DFT results

| Crystal | Symmetry | System | Functional | Remark | Highest optical phonon frequency at Γ [1/cm] | lab value |
|---|---|---|---|---|---|---|
| Pb2ZrSnO6 | P4mm | - | MACE-MPA-0 (machine-learned potential) | without LO-TO splitting | 695 | - |
| Mg3Cd3S5Se | P3m1 | - | PET-OMAD-S (machine-learned potential) | without LO-TO splitting | 341 | - |
| perovskite KMgH3 | - | (001) biaxial strain, ε = +0.75% | DFT (PBE) | without LO-TO splitting | 1173 | - |
| Sr2TiPbO6 | P4/mmm | - | DFT (PBE) | without LO-TO splitting | 729 | - |
| MgZnO2 | R-3m | +2.4% [0001] uniaxial strain | DFT (PBE) | without LO-TO splitting | 511 | - |
| AlB2-type ScB2 | - | - | SevenNet-l3i5 (machine-learned potential) | without LO-TO splitting | 569 | - |
| YSbO4 | I41/amd | - | DFT (PBEsol) | without LO-TO splitting | 806 | - |
| CuCo2Ni3 | C2/m | - | EAM (force field) | without LO-TO splitting | 313 | - |
| Nb2TiVO8 | Cm | - | CHGNet 0.3.0 (machine-learned potential) | without LO-TO splitting | 672 | - |
| PbZn4S5 | R3m | - | PET-OMAD-S+D3(BJ) (machine-learned potential) | without LO-TO splitting | 358 | - |
| In2GaNAs2 | P3m1 | - | DFT (PBE) | without LO-TO splitting | 557 | - |
| MgS | F-43m | - | DFT (PBE) | without LO-TO splitting | 332 | MgS (Fm-3m): highest zone-centre phonon = 240 cm⁻¹ (infrared spectroscopy) |
| CdZnS2 | P-4m2 | in the CdZnSe2 lattice | DFT (PBE) | without LO-TO splitting | 240 | - |
| InAl3Sb2As2 | Amm2 | - | MACE-MPA-0 (machine-learned potential) | without LO-TO splitting | 307 | - |
| Fe4Ni | I4/mmm | - | PET-OMat-S (machine-learned potential) | without LO-TO splitting | 280 | - |
| K3Sb | P63/mmc | - | PET-OMAD-S (machine-learned potential) | without LO-TO splitting | 130 | - |
| MgCd2ZnSe4 | P3m1 | - | DFT (PBEsol) | without LO-TO splitting | 299 | - |
| LiInO2 | Cmmm | - | DFT (PBEsol) | without LO-TO splitting | 563 | - |
| antifluorite Li2Se | Fm-3m | - | PET-OMat-S+D3(BJ) (machine-learned potential) | without LO-TO splitting | 373 | - |
| CoAg2Al | R-3m | - | EAM (force field) | without LO-TO splitting | 261 | - |
| SnGeTe2 | Cm | - | DFT (PBE) | without LO-TO splitting | 153 | - |
| Al2NP | R3m | (0001)-plane biaxial strain: +2%, cell clamped out of plane | PET-OMat-S+D3(BJ) (machine-learned potential) | without LO-TO splitting | 630 | - |
| Pb2ZrHfO6 | P4/mmm | - | DFT (PBE) | without LO-TO splitting | 731 | - |
| InGaAlP3 | Cm | -1.5% [010] uniaxial strain | DFT (PBE) | without LO-TO splitting | 416 | - |